Calculated properties

perovskite BaZrS3 (space group Pnma) | PET-OMAD-S (machine-learned potential) | VRH shear modulus G: 29.58 GPa | Young's modulus E in the Hill approximation: 74.57 GPa | ν (Hill average): 0.260 | aggregate compressional wave velocity V_P: 4.477 km/s | transverse sound velocity v_t of the polycrystalline aggregate: 2.548 km/s | Θ_D (elastic): 293.7 K; vs expt.: Young's modulus 84.2 GPa (single crystal, nanoindentation)